First-principles data

rutile NiF2 in P42/mnm (+1.6% biaxial strain in the (001) plane) was studied in MACE-MPA-0 (machine-learned potential), where its average volume per atom equals 11.6 Å³ per atom. Experiment gives unstrained NiF2 (P42/mnm) a volume of 11.11 Å³/atom (diffraction). Within PET-MAD-S 1.6 (machine-learned potential), Li3In2Bi2 in C2/m is found to have a frequency of the lowest Γ-point optical mode (negative values denote imaginary frequencies) of 26.94 cm^-1. the ruthenium cobalt nickel silicide RuCoNi2Si8 in P2/m was studied in PET-OMat-S (machine-learned potential), where its frequency of the lowest Γ-point optical mode (negative values denote imaginary frequencies) equals 82.04 cm^-1. Y4As2Te3 in P-6m2 was studied in DFT (LDA), where its formation energy from the elements equals -0.97 eV per atom. SnSi2Ge3 in Imm2 (-1% axial strain in the [010] direction) was studied in GFN1-xTB (tight binding), where its average volume per atom equals 24.3 Å³ per atom. Within PET-OMat-S (machine-learned potential), PtPdTe2S2 in P2/m is found to have a bulk modulus of 46 GPa. Mg5STe4 in R3m was studied in DFT (PBEsol), where its directional harmonic mean hole mass ⟨1/mh*⟩⁻¹ equals 0.472 m_e. Within EAM (force field), the Co-Fe-Ni compound CoFe2Ni in P4/mmm is found to have an elastic stiffness c44 of 97.54 GPa. Within DFT (r2SCAN), LiGaSe2 (lithium selenogallate) in Ama2 is found to have a calculated band-gap energy of 0.71 eV. As measured, LiGaSe2 (Pna21) has a band gap of 3.66 eV (at 80 K, from the optical absorption edge, on a single crystal). Within SevenNet-0 (machine-learned potential), the strontium lead zirconium oxide SrPbZr2O6 in Pmm2 is found to have a frequency of the lowest Γ-point optical mode (negative values denote imaginary frequencies) of -110.1 cm^-1. gamma-germanium(IV) nitride was studied in PET-MAD-S 1.6 (machine-learned potential), where its relative total energy (I-43d phase taken as zero) equals 51.68 meV/atom. the zirconium titanium oxide ZrTi3O8 in C222 (biaxially strained by +3% in the (010) plane, cell otherwise fixed) was studied in rigid-ion Morse (force field), where its energy relative to the unstrained structure equals 31.21 meV/atom and its ⟨σ∥⟩ (tension positive) equals 12.54 GPa. the Mn-Zn-Al compound Mn2ZnAl in P4/mmm was studied in SCAN, where its calculated band-gap energy equals 0.00 eV. K2BiNbO6 in Pmm2 was studied in DFT (PBE) (remark: doubtful), where its density of states N(E) averaged over approximately EF ± 0.2 eV equals 0.152 states/eV per atom. Within PW91+U, Sr2CoTeO6 in I4/m is found to have a magnetic moment per atom of 0.30 Bohr magnetons per atom. Li4SrS2Br2 in P4/mmm was studied in DFT (PBE), where its formation energy from the elements equals -1.55 eV per atom.